First-principles data

Calculations on AlSb (space group I4̄m2) with DFT-PBE yield a lattice parameter along the a axis of 5.466 angstrom, a lattice parameter c of 3.139 angstrom, a density ρ of 5.267 g/cc, a mean nearest-neighbour distance of 2.843 angstrom and a shortest nearest-neighbor distance of 2.843 angstrom. When AlSb (cubic, F-43m) is measured, the density is 4.26 g/cm³ (298 K).
With DFT (r2SCAN), we obtain for O-site P (PO) in baddeleyite-type TaNO (substituted fraction x = 1/8) a lattice parameter along the a axis of 5.027 angstrom, a b of 5.187 angstrom, a lattice parameter c of 5.156 angstrom, an average distance from the dopant site to its 3 nearest neighbors of 2.441 angstrom and a volumetric strain based on volume per atom of 2.873 %.
With DFT-PBE, we obtain for Si-site B (BSi) (site 2 of 2) in Ge₃Si₃N₈ (space group C2) (substituted fraction x = 1/6) a lattice parameter along the a axis of 9.348 angstrom, a b of 6.610 angstrom, a lattice parameter c of 6.579 angstrom, an average distance from the dopant site to its 4 nearest neighbors of 1.625 angstrom and a volumetric strain based on volume per atom of -2.441 %.
Calculations on calcite-type MnCO₃ with DFT-PBEsol yield a lattice parameter along the a axis of 4.750 angstrom and a lattice parameter c of 15.36 angstrom. In experiments on it, a = 4.775, c = 15.648 Å (single crystal, single-crystal X-ray diffraction).
Calculations on Th-site Hf (HfTh) in ThFe₂ (space group Fd3̄m) (with 25% hafnium) with DFT (r2SCAN) yield a lattice parameter along the a axis of 7.375 angstrom, an average distance from the dopant site to its 16 nearest neighbors of 3.059 angstrom and a volumetric strain based on volume per atom of -4.127 %.
Calculations on N-site Se (SeN) in theta-TaN (substituted fraction x = 1/18) with DFT (r2SCAN) yield a lattice parameter along the a axis of 2.970 angstrom, a lattice parameter c of 2.918 angstrom, an average distance from the dopant site to its 6 nearest neighbors of 2.391 angstrom and a volumetric strain based on volume per atom of 3.518 %.
Calculations on Ti-site Zr (ZrTi) (6-fold site) in Ti₃W₃Al₂C₄ (space group P3̄m1) (with 16.7% zirconium) with DFT-PBE yield a lattice parameter along the a axis of 3.094 angstrom, a lattice parameter c of 18.67 angstrom, an average distance from the dopant site to its 6 nearest neighbors of 2.320 angstrom and a volumetric strain based on volume per atom of 2.080 %.
With DFT (r2SCAN), we obtain for Li-site Mn (MnLi) (site 1 of 2) in Li₂TaNbO₆ (space group R3) (substituted fraction x = 1/8) a lattice parameter along the a axis of 5.173 angstrom, a lattice parameter c of 13.87 angstrom, an average distance from the dopant site to its 6 nearest neighbors of 2.187 angstrom and a volumetric strain based on volume per atom of 1.734 %.
Calculations on Ge substituting for In (site 1 of 2) in Sc3In2GaN6 (space group P3m1) (1 in 6) with DFT-PBEsol yield a lattice parameter along the a axis of 3.171 angstrom, a lattice parameter c of 15.42 angstrom, an average distance from the dopant site to its 6 nearest neighbors of 2.083 angstrom and a volumetric strain based on volume per atom of -1.418 %.
With DFT-PBEsol, we obtain for HfZrSi₂S₂ (space group P4mm) a lattice parameter along the a axis of 3.515 angstrom and a lattice parameter c of 7.958 angstrom.
With r²SCAN+D3(BJ), we obtain for BiSb₃Se₃Te₃ (space group Cm) a lattice parameter along the a axis of 7.251 angstrom, a b of 4.182 angstrom and a lattice parameter c of 20.14 angstrom.
Calculations on orthorhombic ZrRuP with DFT-PBEsol yield a lattice parameter along the a axis of 6.400 angstrom, a b of 3.852 angstrom, a lattice parameter c of 7.280 angstrom, a density ρ of 8.263 g/cc, a mean nearest-neighbour distance of 2.501 angstrom and a shortest nearest-neighbor distance of 2.386 angstrom. When it is measured, a = 6.401, b = 3.868, c = 7.32 Å (on the paper's own axes).
With DFT-PBE, we obtain for W substituting for Zr (next to 10 Si and 4 Zr) in HfZr3Si8 (space group C222) (11.1% W) a lattice parameter along the a axis of 5.059 angstrom, a b of 8.927 angstrom, a lattice parameter c of 8.624 angstrom, an average distance from the dopant site to its 14 nearest neighbors of 2.933 angstrom and a volumetric strain based on volume per atom of -1.899 %.
Calculations on AlGaAs₂ (space group P3m1) with DFT-PBEsol yield a lattice parameter along the a axis of 3.996 angstrom, a lattice parameter c of 6.579 angstrom, a density ρ of 4.499 g/cc, a mean nearest-neighbour distance of 2.451 angstrom and a mean Al–neighbor distance (4 nearest neighbors) of 2.453 angstrom.
With DFT (LDA), we obtain for OsCoSb₄ (space group P2/m) a lattice parameter along the a axis of 5.741 angstrom, a b of 3.243 angstrom, a lattice parameter c of 6.490 angstrom, a density ρ of 10.12 g/cc, a mean nearest-neighbour distance of 2.523 angstrom and a conventional unit cell angle β of 90.31 °.
Calculations on CaMnSi (space group P4/nmm) with DFT-PBE yield a lattice parameter along the a axis of 3.934 angstrom, a lattice parameter c of 7.765 angstrom, a density ρ of 3.402 g/cc, a mean nearest-neighbour distance of 2.600 angstrom and a shortest nearest-neighbor distance of 2.394 angstrom. In the lab, CaMnSi (P4/nmm) shows a = 4.194 Å (300 K, powder X-ray diffraction).